Simulation summary

BEEF-vdW predicts that Ni3Si in Pm-3m has a lattice constant a of 3.522 Å. When it is measured, a = 3.5 Å (L1_2). r2SCAN predicts that Ba2YGaTe5 in Cmc21 has a volume of 36.3 Å³/atom. In the lab, Ba2YGaTe5 (Cmc21) shows a volume of 34.73 Å³/atom (153 K, diffraction). r2SCAN0 predicts that AlB2-type terbium diboride has a volume of 12.2 Å³/atom. In experiments on TbB2 (P6/mmm), the volume is 12.20 Å³/atom (diffraction). AM05 predicts that Na2Ti2As2O in I4/mmm has a longitudinal speed of sound of 5.20 km/s, a transverse speed of sound of 2.90 km/s and a Debye temperature of 363 K. LAK gives CsOs2O6 in Fd-3m a spin moment of Os of 1.05 μB. G0W0 from r2SCAN, plus r2SCAN's shift by spin-orbit coupling predicts that Ba2In2Se5 (barium indium selenide) in Pbca (on the r2SCAN+rVV10 structure) has a theoretical least direct gap of 2.76 eV. rev-vdW-DF2 predicts that PbBi2S4 (lead bismuth sulfide) in Pnma has a formation energy of -0.48 eV/atom. BEEF-vdW gives NaCl-type potassium hydride a theoretical band gap of 3.69 eV. vdW-DF2 predicts that orthorhombic platinum monogermanide has a lattice constant a of 6.102 Å, a lattice constant b of 3.891 Å and a lattice constant c of 6.477 Å. Experiment gives it a = 5.719, b = 3.697, c = 6.084 Å (diffraction, on the paper's own axes). r2SCAN+D4 predicts that rock-salt RbCl in Fm-3m has a static dielectric constant of 4.7. Measurements on it find a static permittivity of 5 (at 2 MHz). revPBE gives orthoferrite TbFeO3 an electronic permittivity of 10.2. Experiment gives it an electronic permittivity of 4.81 (orthorhombic perovskite, single crystal, along c, 300 K, infrared reflectivity fit). PBE+D3 predicts that Dy4GaSbS9 in Aea2 has a formation energy of -1.66 eV/atom. LAK gives graphite (carbon) in P63/mmc a lattice constant a of 2.461 Å and a lattice constant c of 7.022 Å. In the lab, it shows a = 2.462, c = 6.707 Å (hexagonal graphite, 300 K, quoted earlier experiment). r2SCAN gives cubic sodium sulfide a lattice constant a of 6.509 Å. Experimentally, Na2S (Fm-3m) has a = 6.539 Å (antifluorite). SCAN gives skutterudite PrRu4P12 a volume of 15.3 Å³/atom. BLYP gives C15 LuRh2 in Fd-3m a lattice constant a of 7.583 Å. Experiment gives it a = 7.412 Å (C15 Cu2Mg type).